First-principles data

Formula	Space group	Case	expt.	Functional	Result
LiCuO	C2/c, no. 15	at 2.5 GPa	LiCuO (I4/mmm) at ambient pressure: volume 11.50 Å³/atom (diffraction)	SevenNet-0+D3(BJ) (machine-learned potential)	mean atomic volume 11 Å³ per atom
IrAl5	R-3c	on the lattice of CoAl5	-	PBEsol	density of electronic states g(E) within roughly 0.4 eV on either side of the Fermi level 0.425 states/eV per atom
MnCoNi<sub>2</sub>	R3m, no. 160	-	-	MACE-MPA-0 (machine-learned potential)	ΔH<sub>f</sub> 0.0 eV/atom
In2SeS	-	sheet	-	MACE-MPA-0 (machine-learned potential)	lowest ω<sub>opt</sub>(Γ) (< 0 if imaginary) 42.72 1/cm